- TiSnPtSe6 [P312]: DFT (LDA) (remark: doubtful: it relaxed to a cell whose proportions differ from the given one's by over 8%) volume 22.0 Å³/atom
- C10H22MgN4O16P4 [P-1, No. 2], 2 GPa: PET-OMAD-S+D3(BJ) (machine-learned potential) volume 8.3 Å³/atom [expt.: C10H22MgN4O16P4 (P-1) at ambient pressure: volume = 9.42 Å³/atom (294 K, diffraction)]
- chalcopyrite CdGeAs2, 1 GPa: SCAN+rVV10 volume 24.5 Å³/atom
- C9H7N5 [P-1, No. 2], 1.5 GPa: PET-OMAD-S+D3(BJ) (machine-learned potential) volume 8.8 Å³/atom [expt.: C9H7N5 (P-1) at ambient pressure: volume = 10.68 Å³/atom (293 K, diffraction)]
- Pt2NiAgAl6 [P3m1, No. 156]: optPBE-vdW volume 16.2 Å³/atom
- MgPb3Sn2Se6 [P3m1]: hybrid DFT (HSE06) volume 27.1 Å³/atom
- C14H20CuF12N2O2 [P2/c], at 1.5 GPa: SevenNet-l3i5+D3(BJ) (machine-learned potential) volume 8.4 Å³/atom [expt.: C14H20CuF12N2O2 (P2/c) at ambient pressure: volume = 10.31 Å³/atom (295 K, diffraction)]
- ordered Mg0.25Zn0.75Po [P-43m, No. 215]: DFT (PBEsol) volume 32.4 Å³/atom
- Hf4NiGaN2 [P-6m2, No. 187]: mBEEF volume 14.5 Å³/atom
- ZrNi5 [C2/m]: PET-OMat-S (machine-learned potential) volume 12.3 Å³/atom
- Mg3La3NiPd2 [P-62m, No. 189], ε_biax = +2% in the (10-10) plane: MACE-MPA-0 (machine-learned potential) volume 24.6 Å³/atom
- LuCuP2 [P4/nmm]: HISS volume 16.0 Å³/atom
- NbMo2Ge2Si4 [Fmm2, No. 42]: DFT (r2SCAN) volume 14.3 Å³/atom
- Ni5PdIn2 [I4/mmm, No. 139]: DFT (r2SCAN) volume 13.3 Å³/atom
- vacancy-ordered double perovskite Cs2PtCl6, -0.8% uniaxial strain parallel to [110]: vdW-DF3-opt1 volume 27.9 Å³/atom [expt.: unstrained Cs2PtCl6 (Fm-3m): volume = 29.35 Å³/atom (diffraction)]
- La2Ni2In [P4/mbm, No. 127], ε_biax = +2.4% in the (100) plane: DFT (LDA) volume 21.4 Å³/atom
- Li2GeO3 [Cmc2_1, No. 36]: MACE-MPA-0 (machine-learned potential) volume 11.1 Å³/atom [expt.: volume = 10.66 Å³/atom (diffraction)]
- ordered MgHf0.5Ti0.5N2 [P-1, No. 2], P-1 site ordering: DFT (PBEsol) volume 10.4 Å³/atom
- CF4 phase II: PET-MAD-S 1.6+D3(BJ) (machine-learned potential) volume 11.8 Å³/atom [expt.: volume = 13.28 Å³/atom (diffraction)]
- In2Sn7 [P-31m, No. 162]: DFT (r2SCAN) volume 27.3 Å³/atom
- NaAg2AlF6 [Fm-3m, No. 225], 3 GPa: DFT (r2SCAN) volume 11.8 Å³/atom
- Y6Al3O2 [I4/mmm, No. 139]: DFT (PBEsol) volume 22.7 Å³/atom
- Ca2MgNi4Ga3 [P-4m2]: DFT (PBEsol) volume 16.7 Å³/atom
- K2SCl4Br2 [I4/mmm, No. 139]: DFT (PBEsol) volume 26.5 Å³/atom
- Al3NbMo4 [P4/mmm, No. 123], ε_biax = -1% in the (100) plane: PET-OMat-S (machine-learned potential) volume 15.7 Å³/atom
- ordered Hf0.5Ti1.5CN [R-3m, No. 166]: HISS volume 10.2 Å³/atom
- Te2PtS6 [C2/m, No. 12], -0.75% uniaxial strain parallel to [010]: rev-vdW-DF2 volume 23.3 Å³/atom
- C4Cl6Ge2O4Ru [P21/c], at 4 GPa: HSE06+D3 volume 18.3 Å³/atom [expt.: C4Cl6Ge2O4Ru (P21/c) at ambient pressure: volume = 22.58 Å³/atom (diffraction)]
- ordered Ga0.5Al1.5NAs [Cm, No. 8], ε_biax = -0.5% in the (010) plane: PET-MAD-S 1.6 (machine-learned potential) volume 15.7 Å³/atom
- ScAgNiGa [P6_3mc, No. 186]: PET-OMat-S (machine-learned potential) volume 16.7 Å³/atom
- CoCu2Al4 [C2/m, No. 12]: EAM (force field) (remark: doubtful: it relaxed to a cell whose proportions differ from the given one's by over 8%) volume 14.6 Å³/atom
- Ag2InAsS4 [I-4, No. 82]: hybrid DFT (HSE06) volume 24.8 Å³/atom